Computed values

DFT-r2SCAN predicts that the (111) face of Nb6AlSn (Pm-3) has an electron work function of 3.81 eV.
DFT-r2SCAN gives the (110) face of Sc3ZnO (Pm-3m) an electron work function of 2.79 eV.
DFT-PBEsol predicts that the (111) face of TaZn3 (Pm-3m) has an electron work function of 4.39 eV.
DFT-r2SCAN predicts that the (10-12) face of Nb5Ga4 (P6_3/mcm) has an electron work function of 4.02 eV.
DFT-r2SCAN gives the (310) face of Zr3As (P4_2/n) an electron work function of 3.27 eV.
DFT-r2SCAN gives the (210) face of pyrite-type palladium diantimonide an electron work function of 4.71 eV.
DFT-r2SCAN predicts that the (21-31) face of GdNi2Zn3 (P6/mmm) has an electron work function of 3.90 eV.
DFT-r2SCAN gives the (114) face of Tb3Cu4Ge4 (Immm) an electron work function of 3.95 eV.
DFT-r2SCAN predicts that the (11-20) face of Zr2SiN (P6_3/mmc) has an electron work function of 3.11 eV.
r2SCAN+rVV10 predicts that the (010) face of Zr2TiN3 (Immm) has an electron work function of 2.40 eV.
DFT (LDA) predicts that the (001) face of Lu2Ni2Al (Immm) (spin polarisation off) has an electron work function of 2.77 eV.
RPBE predicts that the (60-1) surface of TlAs (C2/m) has an electron work function of 3.05 eV.
DFT-r2SCAN predicts that the (20-1) surface of V6SiC3 (P21/m) has an electron work function of 4.30 eV.
DFT-r2SCAN predicts that the (130) face of Ni3RuSi2 (Pmc2_1) (spin polarisation off) has an electron work function of 4.86 eV.
r2SCAN+rVV10 predicts that the (001) surface of MnTiSe4 (P2/m) has an electron work function of 5.54 eV.
DFT-r2SCAN predicts that the (011) surface of TaGe (Immm) has an electron work function of 4.60 eV.
DFT-r2SCAN gives the (010) surface of Mn2Al2B (Cmcm) an electron work function of 3.98 eV.
DFT-r2SCAN gives the (01-18) face of Hf4C3N (R-3m) an electron work function of 3.24 eV.
DFT-r2SCAN gives the (01-18) face of Fe3Rh4Si (R-3m) an electron work function of 4.78 eV.
DFT-r2SCAN gives the (10-1-1) surface of 1T-TiTe2 (P-3m1) an electron work function of 5.26 eV. When TiTe2 (1T-CdI2 type, P-3m1) is measured, the work function is 5.5 eV ((001) face, very-low-energy electron diffraction).
DFT-r2SCAN gives the (001) face of La2SbN (P4/nmm) an electron work function of 3.61 eV.
DFT-r2SCAN gives the (331) face of V2TcRu (Fm-3m) an electron work function of 4.30 eV.
DFT-r2SCAN gives the (130) face of Zr3SnN (Cmcm) an electron work function of 3.83 eV.
DFT-r2SCAN predicts that the (101) face of MnFeSi2 (P2_1) has an electron work function of 4.99 eV.